When Ruddlesden-Popper Ba2SnO4 in I4/mmm (-1.2% biaxial strain in the (001) plane) is calculated with PBE0@PBE, the computed energy band gap is 4.90 eV.
When alpha-Hg2MoO4 is calculated with PBEsol, the computed energy band gap is 1.50 eV.
When Co6GeSi2 in P-62m (on the lattice of Pd6GeSi2) is calculated with PBE, the computed energy band gap is 0.00 eV.
We ran WC on ScInN2 in R-3m (+2.4% biaxial strain in the (0001) plane) and found that its computed energy band gap is 1.77 eV.
When Bi2Te3 in R-3m (+1.5% biaxial strain in the (0001) plane, other dimensions held) is calculated with HSE06@PBE, the computed energy band gap is 0.49 eV. When unstrained Bi2Te3 (rhombohedral tetradymite, R-3m) is measured, the band gap is 0.13 eV (earlier experiments).
We ran PBEsol on KHg in P-1 (+3% biaxial strain in the (001) plane) and found that its computed energy band gap is 0.00 eV. As measured, unstrained KHg (P-1) has a band gap of 0 eV (a metal, no gap).
We ran PBE on skutterudite CoSb3 (+1.5% uniaxial strain along [111]) (remark: doubtful: the gap is so narrow that the bands may be crossed or inverted) and found that its computed energy band gap is 0.10 eV. Measurements on unstrained CoSb3 (skutterudite, Im-3) find a band gap of 0.23 eV.
When NbC in Fm-3m (on the lattice of HfC) is calculated with PBE, the computed energy band gap is 0.00 eV. In the lab, unstrained NbC (Fm-3m) shows a band gap of 0 eV (a metal, no gap).
We ran PBE on Zr6Au2Cu in C2/m (+2.4% shear strain between [010] and [100]) and found that its computed energy band gap is 0.00 eV.
We ran PBE on CuAl3 in C2/m and found that its computed energy band gap is 0.00 eV.
We ran PBE on Ga3Al3N5P in P3m1 (-1% uniaxial strain along [1-100]) and found that its computed energy band gap is 0.00 eV.
We ran HSE03 on Sc4InAl2GaN8 in P2/m (+2% uniaxial strain along [010]) and found that its computed energy band gap is 1.79 eV.
When ZrPt2CoSi4 in Pm is calculated with LAK, the computed energy band gap is 0.00 eV.
When LaFeTe3 in Pm-3m is calculated with SCAN, the computed energy band gap is 0.00 eV.
We ran PBE+D3(BJ) on Hf2ZrS5Te in P3m1 (+2.4% biaxial strain in the (0001) plane) and found that its computed energy band gap is 0.00 eV.
We ran PBEsol on a 2D sheet of AlNbAs2Br2 (-0.8% biaxial strain in its plane) and found that its computed energy band gap is 0.43 eV.